Computed values

Crystal; Symmetry; Case; observed; Functional; Remark; Result
C10H8Br2F2N2Pd; P-1; at 1 GPa; -; LDA; -; calculated direct band gap 2.212 eV
Rh2Sn3Pb; Fmm2; -; -; r2SCAN+rVV10; -; average DOS within approximately ±0.2 eV of the Fermi level 0.388 states/eV per atom
cubic Mg6TiO8; #225; -; -; CAM-B3LYP; -; V/N 9.9 Å3/atom
Ge4SPoTe2; Fmm2; +2.4% biaxial strain in the (001) plane, other dimensions held; -; PBEsol; doubtful: the gap is so narrow that the bands may be crossed or inverted; calculated E_gap 0.09 eV
cubic TmCd3; #221; -; TmCd3 (Cmcm): volume = 22.60 Å³/atom (diffraction); SevenNet-l3i5 (machine-learned potential); -; V/N 23.6 Å3/atom
trigonal TaW4MoAs6; #156; +1.6% uniaxial deformation along [0001]; -; HSE06; -; calculated E_gap 0.00 eV
hexagonal W3ReS8; #187; -; -; r2SCAN+D3(BJ); -; V/N 17.9 Å3/atom
hexagonal WMo3Se8; #187; biaxially strained by -1% in the (0001) plane; -; rev-vdW-DF2; -; V/N 20.2 Å3/atom
hexagonal La2O2S; #164; +4.5% biaxial strain in (0001), no Poisson relaxation; -; optB86b-vdW; -; calculated direct band gap 3.059 eV
CsK2AsO4; I-42m; -1% uniaxial strain along [110]; -; PBEsol; -; V/N 20.0 Å3/atom
L12 NbRu3; -; uniaxial [110] strain of +2.4%, laterally clamped; -; vdW-DF; -; "average DOS within approximately ±0.2 eV of the Fermi level 1.185 states/eV per atom; mean carrier speed at the Fermi energy 4.591 10⁵ m/s"
monoclinic CuAsSe4; #15; -; -; PET-OMAD-S (machine-learned potential); "doubtful: it relaxed to a cell whose proportions differ from the given one's by over 8%; without LO-TO splitting"; highest optical phonon frequency at Γ 323 cm^-1
trigonal Ca2OF2; #164; -; -; r2SCAN; -; V/N 13.6 Å3/atom
orthorhombic LaPdGa2; #63; -; -; r2SCAN; -; "calculated density 7.490 g/cm³; average distance from each atom to its closest neighbor 2.717 Å; a 4.417 Å; b 17.95 Å; unit-cell parameter c 4.305 Å; average distance from the Pd site to its 5 nearest neighbors 2.545 Å"
trigonal Nb4Ga2GeC; #164; -; -; r2SCAN; -; "calculated density 7.829 g/cm³; average distance from each atom to its closest neighbor 2.559 Å; a 3.050 Å; unit-cell parameter c 15.68 Å; average distance from the Nb site to its first coordination shell 2.773 Å"
hexagonal CoSn8; #189; -; -; SG4; doubtful; average DOS within approximately ±0.2 eV of the Fermi level 0.507 states/eV per atom
monoclinic Cd2Sn2PSb3; #5; -; -; TPSS; doubtful: it includes the strain energy of another functional's geometry; ΔEf -0.01 eV per atom
WCu7; Fm-3m; -; -; rVV10; -; average DOS within approximately ±0.2 eV of the Fermi level 1.077 states/eV per atom
tetragonal YNb2Al4; #139; -; -; HSEsol; without LO-TO splitting; highest optical phonon frequency at Γ 393 cm^-1
orthorhombic VRuCoSi3; #25; -; -; PBEsol; -; ΔEf -0.43 eV per atom
monoclinic MgV5O12; #5; +1% uniaxial deformation along [100]; -; HSE06; -; net spin moment 0.17 μ_B/atom
rhombohedral La2PbTiO6; #146; -; -; HSE06; -; V/N 15.6 Å3/atom
monoclinic Li2GeTe3; #8; Imm2 ordering; -; PBEsol; -; "a 7.692 Å; b 13.01 Å; unit-cell parameter c 4.256 Å; calculated density 4.394 g/cm³; average distance from each atom to its closest neighbor 2.613 Å"
Sr3Al2Cd4; C2/m; -; -; PET-OMat-S (machine-learned potential); -; V/N 29.0 Å3/atom